DFT results

Si3C5 (space group P-43m), -2.25% biaxial strain in the (001) plane by DFT (PBE) => strain energy per atom 15.79 meV per atom, average in-plane normal stress (+ tensile, − compressive) -12.44 GPa
GeS (germanium(II) sulfide), nanosheet by DFT (LDA) => electron band mass 0.10 m_e
GaN₃Y₂ (space group #156) by DFT (PBEsol) => lowest zone-center optical phonon frequency (negative if imaginary) 48.06 cm^-1, average electronic part of the relative permittivity 7.438
Cd₈Eu₂Sn₃Sr (space group #58) by PBE+U => largest local spin magnetic moment μ_spin 6.750 μ_B
AlAs₄BIn₂ (space group #8) by PET-OMAD-S (machine-learned potential) => heat of formation -0.02 eV per atom
PtS₄Zr (space group #13), at p = 1 GPa by PBE+D3(BJ) => volume per atom 19.5 Å3/atom
C₃NbTaTi (space group #107) by DFT (PBE) => volume per atom 10.9 Å3/atom
AlGa₄N₆Sc (space group #156) by DFT (PBE) => crystallographic density Dx 4.992 g cm⁻³, mean distance to the closest neighbouring atom 1.967 Å, unit-cell edge length a 3.248 Å, unit-cell parameter c 15.84 Å, mean Sc-site bond distance (CN = 4) 2.058 Å
HfN₆TiZr₄ (space group #6) by DFT (LDA) => near-Fermi-level density of states (DOS, window half-width ≈ 0.4 eV) 0.344 states/eV per atom
InGaO2 (space group P63/mmc) by PBE+D3(BJ) => computed band gap 0.00 eV
tetragonal monostrontium ruthenate (space group #140), ε_biax = +1.5% in the (001) plane by PET-OMat-S (machine-learned potential) => strain energy per atom 4.057 meV per atom, average in-plane normal stress (+ tensile, − compressive) 3.377 GPa
InGa4P5 (space group Imm2), +3% uniaxial strain along [100] by PBE0@PBE => computed direct band gap 2.425 eV
Hf₂NbO₆ (space group #164) by SevenNet-l3i5 (machine-learned potential) (remark: without LO-TO splitting) => top zone-centre optical mode 559 cm^-1
AgCuNi (space group #107), at p = 3 GPa by DFT (LDA) => near-Fermi-level density of states (DOS, window half-width ≈ 0.2 eV) 0.637 states/eV per atom, mean carrier speed at the Fermi energy 4.368 10⁵ m/s
AsMgPZn₂ (space group #156) by PBE0@PBE => computed direct band gap 2.324 eV
fluorite-type platinum dialuminide, ε_biax = -1% in the (001) plane by DFT (LDA) => near-Fermi-level density of states (DOS, window half-width ≈ 0.2 eV) 0.392 states/eV per atom, mean carrier speed at the Fermi energy 9.841 10⁵ m/s
ordered Sn₀.₅GeSi₁.₅N₄ (space group #6), uniaxial strain ε = -2% along [010] by PET-OMat-S (machine-learned potential) => volume per atom 12.0 Å3/atom
In2Ga3AlP6 (space group Cm), +1.5% uniaxial strain along [010] by DFT (PBEsol) => computed band gap 1.15 eV
AgAl₂Cu (space group #187), ε_biax = +3% in the (101̄0) plane by SevenNet-0 (machine-learned potential) => strain energy per atom 7.660 meV per atom, average in-plane normal stress (+ tensile, − compressive) 2.646 GPa
rock-salt HfB (space group Fm-3m) by DFT (r2SCAN) => crystallographic density Dx 11.20 g cm⁻³, mean distance to the closest neighbouring atom 2.412 Å, unit-cell edge length a 4.824 Å, mean B-site bond distance (CN = 6) 2.412 Å; vs observed: density = 12.8 g/cm³ (cubic), a = 4.62 Å (NaCl type (B1), phase has wide homogeneity range, X-ray diffraction)
Co₃FePt₄ (space group #115), ε_biax = -0.75% in the (001) plane by MACE-MPA-0 (machine-learned potential) => volume per atom 13.6 Å3/atom
N₈Ta₅V₃ (space group #42), +1.12% shear, axes [001] and [100] by MACE-MPA-0 (machine-learned potential) => strain energy per atom 0.322 meV per atom, shear stress component 0.904 GPa
HfSe₂ (hafnium(IV) selenide), nanosheet by DFT (r2SCAN) => electron band mass 0.37 m_e
HfZrO3Te, sheet by DFT (PBE) (remark: doubtful) => ionization energy 5.12 eV
NaS₂Zr (space group #160) by PET-OMat-S (machine-learned potential) => heat of formation -1.51 eV per atom
AsBaIn (space group #156) by DFT (r2SCAN) => computed direct band gap 0.953 eV
Al₂GaN₄Y (space group #25) by DFT (PBEsol) (remark: doubtful: the gap is so narrow that the bands may be inverted) => directional harmonic mean hole mass ⟨1/mh*⟩⁻¹ 0.410 m_e
shandite-type Co₃S₂Sn₂ by DFT (LDA) => net magnetic moment μ 0.10 Bohr magnetons per atom; vs observed: saturation moment per atom = 0.1412 μB (single crystal, 50 K, saturation magnetisation from M-H loop)
wurtzite indium(III) arsenide, biaxially strained by +3% in the (0001) plane, cell otherwise fixed by DFT (LDA) (remark: without LO-TO splitting) => top zone-centre optical mode 196 cm^-1; vs observed: InAs (P63mc): highest zone-centre phonon = 217.2 cm⁻¹ (nanostructure, 78 K, Raman scattering)
PtRuSi₂Zr (space group #119) by DFT (PBE) => unit-cell edge length a 3.976 Å, unit-cell parameter c 9.989 Å, crystallographic density Dx 9.328 g cm⁻³, mean distance to the closest neighbouring atom 2.492 Å
TiW (space group #221), ε_biax = -1% in the (001) plane by DFT (PBE) => volume per atom 15.9 Å3/atom
Al₃C₃In (space group #187), [11̄00] axis strained by +1.5%, remaining dimensions unchanged by MACE-MPA-0 (machine-learned potential) => strain energy per atom 2.375 meV per atom, uniaxial normal stress (compression negative) 3.669 GPa